1. alpha-TeVO₄, +1% biaxial strain in the (100) plane: DFT-PBEsol max. atomic spin moment ms 0.988 μB, E_strained − E_unstrained 1.261 meV atom⁻¹, mean in-plane normal stress in the tension-positive convention 1.871 GPa
2. Mg2HfAl (P4/mmm), on the lattice of Mg2HfIn: LDA (VWN) density of states N(E) averaged over approximately EF ± 0.2 eV 0.469 states/eV per atom, average vF 4.982 10⁵ m/s
3. Cd₄HgS₄Te (#44): DFT (r2SCAN) (remark: without LO-TO splitting) maximum zone-center phonon frequency (no LO-TO splitting) 274 cm^-1
4. Mg5ZnSSe5 (R3): PET-MAD-S 1.6 (machine-learned potential) cell volume per atom 25 Å³/atom
5. Cu₂CrGeSe₄ (#121), -1.5% biaxial strain in the (001) plane: DFT-PBEsol lattice parameter along the a axis 5.564 Å, unit-cell parameter c 11.12 Å, theoretical density 5.476 g/cc, mean NN distance 2.392 Å, minimum first-shell distance around Se 2.375 Å, maximum distance from Se to its first-shell neighbors 2.448 Å
6. BeCu₂SnTe₄ (#82): PET-MAD-S 1.6 (machine-learned potential) K0 50 GPa
7. Sc4IrCoPt2 (R-3m): vdW-DF2 calculated E_gap 0.0 eV
8. Sc₅Sn₄ (#12): hybrid DFT (HSE06) calculated E_gap 0.0 eV
9. anatase titanium(IV) oxide, +1.12% shear strain between [001] and [100]: HSE06+BSE Eb (lowest direct exciton) 0.333 eV, lowest bright exciton energy 3.679 eV, BSE refractive index at 589 nm 2.545; vs expt.: TiO2 (I41/amd): exciton binding = 0.18 eV (for the direct exciton, relative to the direct gap, at 20 K, by photoemission and ellipsometry, on an n-doped single crystal); unstrained TiO2 (anatase, I41/amd): refractive index = 2.55 (in air)
10. BaPbHfNbO₆ (#129): MACE-MPA-0 (machine-learned potential) E_f -2.8 eV per atom
11. MnPtCu₂ (#123), at 10 GPa: DFT-PBEsol cell volume per atom 12 Å³/atom
12. Cs₂WO₃ (#190): evGW@r2SCAN calculated E_gap 5.5 eV
13. Hf₄NiP (#124): DFT-PBEsol cell volume per atom 17 Å³/atom
14. ZrCo₇ (#187): PBEsol+DMFT highest long-lived on-site d-electron moment in the paramagnetic (PM) phase 0.607 μB, maximum instantaneous local moment of a d shell 1.598 μB, effective mass enhancement 1.807
15. ordered MgSb₀.₅P₁.₅ (#36): DFT-PBEsol CBM effective mass 0.39 m0
16. PtRhNi (P3m1): N12 cell volume per atom 13 Å³/atom